{"compound": "hafnium silicate", "space_group": "Cmmm", "system": "under biaxial strain of -2.4% in the (100) plane", "method": "GW (G0W0 from PBE)", "calculated min. direct gap [eV]": 3.564}
{"compound": "nickel monosilicide", "space_group": "Pmmn", "system": "uniaxially strained by +1.5% along [010], zero transverse strain", "method": "GGA-PBEsol", "average nearest-neighbor distance [angstrom]": 2.333, "minimum first-shell coordination distance d_min of Si [angstrom]": 2.333, "d_max from Si to its first coordination shell [angstrom]": 2.384}
{"compound": "CaPbTe2", "space_group": "P4/mmm", "method": "optB88-vdW", "calculated min. direct gap [eV]": 1.176}
{"compound": "Cd2SSe", "space_group": "P3m1", "method": "GGA-PBEsol", "direction-averaged hole mass mh (harmonic mean) [m0]": 0.223}
{"compound": "ScInSi2O7", "space_group": "C2/c", "method": "MACE-MPA-0 (machine-learned potential)", "K0 [GPa]": 150}
{"compound": "Mo3NbC3Si", "space_group": "Immm", "method": "GGA-PBE", "mean atomic volume [Å^3/atom]": 12.0}
{"compound": "CoAl2", "space_group": "P-3m1", "method": "LDA", "net spin moment [μB/atom]": 0.13}
{"compound": "W2MoO9", "space_group": "Cmmm", "system": "uniaxial strain ∥ [010]: +1.5%", "method": "GGA-PBE", "remark": "doubtful: the gap is so narrow that the bands may be inverted", "electron band mass [m0]": 0.23}
{"compound": "4Hb-TaSe2", "space_group": "P63/mmc", "expt.": "a = 3.455, c = 25.149 Å (diffraction); TaSe2 (α): density 8.6 g/cm³", "method": "PBE+D3(BJ)", "unit-cell edge length a [angstrom]": 3.430, "unit-cell parameter c [angstrom]": 24.61, "D_calc [g/cc]": 8.980, "average nearest-neighbor distance [angstrom]": 2.595}
{"compound": "ordered W0.75Mo0.25O3", "space_group": "P4", "system": "ε_biax = -3.6% in the (100) plane, all other strains zero", "method": "PET-MAD-S 1.6 (machine-learned potential)", "total energy per atom referenced to zero strain [meV atom⁻¹]": 22.18, "half-trace of the in-plane stress tensor (compression negative) [GPa]": -8.028}
{"compound": "MgZn3O4", "space_group": "P3m1", "system": "+2.4% biaxial strain in the (0001) plane, other dimensions held", "method": "GGA-PBE", "remark": "doubtful", "low-frequency dielectric constant": 10.2}
{"compound": "silica", "space_group": "P6_222", "system": "uniaxial strain ∥ [0001]: +1%", "method": "Vashishta (force field)", "total energy per atom referenced to zero strain [meV atom⁻¹]": 0.241, "uniaxial tensile stress (negative in compression) [GPa]": 0.584}
{"compound": "CoPtGeSi", "space_group": "Pmm2", "method": "GGA-PBE", "remark": "doubtful", "DOS spin polarization near EF [%]": -47.77, "maximum local spin moment [μ_B]": 0.272}
{"compound": "NiPO3", "system": "atomically thin sheet", "method": "GGA-PBEsol", "remark": "not the ground state", "IP [eV]": 7.09}
{"compound": "NiCu", "space_group": "P-6m2", "method": "MEAM (force field)", "E − E(CuPt-type) [meV atom⁻¹]": 14.59}
{"compound": "α-tantalum hemicarbide", "system": "at a pressure of 20 GPa", "method": "SCAN", "density of electronic states g(E) within roughly 0.2 eV on either side of the Fermi level [states/eV per atom]": 0.216}
{"compound": "TiMoS4", "space_group": "P-6m2", "system": "under biaxial strain of -3% in the (0001) plane", "method": "GFN1-xTB (tight binding)", "remark": "doubtful: it relaxed to a cell whose proportions differ from the given one's by over 8%", "mean atomic volume [Å^3/atom]": 16.8}
{"compound": "Cs2SbCl6", "space_group": "I4_1/amd", "system": "under biaxial strain of -3% in the (100) plane", "method": "GGA-PBEsol", "mean atomic volume [Å^3/atom]": 29.6}
{"compound": "MoSbI", "space_group": "P-6m2", "method": "RPBE", "density of electronic states g(E) within roughly 0.2 eV on either side of the Fermi level [states/eV per atom]": 1.079}
{"compound": "L12 lanthanum tristannide", "space_group": "Pm-3m", "method": "AM05", "remark": "without LO-TO splitting", "highest phonon wavenumber at q = 0 (without LO–TO splitting) [cm⁻¹]": 154}
{"compound": "Sr2BiNbS6", "space_group": "P4/mmm", "method": "MACE-MPA-0 (machine-learned potential)", "remark": "without LO-TO splitting", "highest phonon wavenumber at q = 0 (without LO–TO splitting) [cm⁻¹]": 354}
{"compound": "M'-YTaO4", "space_group": "P2/c", "expt.": "YTaO4 (C2/c): band gap 5.0 eV (transmittance)", "method": "GW (G0W0 from PBEsol)", "calculated min. direct gap [eV]": 6.277}
{"compound": "Cd3Br4Cl2", "space_group": "P-1", "method": "rev-vdW-DF2", "mean atomic volume [Å^3/atom]": 27.9}
{"compound": "MoSeTe", "space_group": "P6_3mc", "system": "under biaxial strain of +1.5% in the (0001) plane", "method": "LDA", "calculated bandgap [eV]": 0.58}
{"compound": "Ni2In3", "space_group": "P-3m1", "expt.": "volume 17.65 Å³/atom (diffraction)", "method": "GGA-PBEsol", "mean atomic volume [Å^3/atom]": 17.2}
{"compound": "ordered SnS0.5Se1.5", "system": "atomically thin sheet", "method": "HSE06@PBE", "remark": "doubtful", "IP [eV]": 6.66}
{"compound": "CaZnO2", "space_group": "P-6m2", "method": "MACE-MPA-0 (machine-learned potential)", "elastic stiffness coefficient c44 [GPa]": 55.34, "Hill-averaged Poisson ratio": 0.346}
{"compound": "Cu6FeGeS8", "space_group": "F-43m", "system": "at a pressure of 5 GPa", "method": "GGA-PBEsol", "net spin moment [μB/atom]": 0.15}
{"compound": "TaAlF5", "space_group": "Immm", "system": "under biaxial strain of +4.5% in the (001) plane", "method": "r²SCAN", "calculated bandgap [eV]": 0.00}
{"compound": "K2CdMnF6", "space_group": "P4/mmm", "method": "r²SCAN", "maximum local spin moment [μ_B]": 4.600}
{"compound": "sodium carbonate", "space_group": "C2/m", "system": "under biaxial strain of +1.5% in the (001) plane", "method": "HSE06@PBE", "calculated bandgap [eV]": 5.95}
{"compound": "ordered Hf0.5Zr0.5SiO4", "space_group": "I-4", "system": "uniaxial strain ∥ [001]: -2%", "method": "PET-MAD-S 1.6 (machine-learned potential)", "mean atomic volume [Å^3/atom]": 9.7}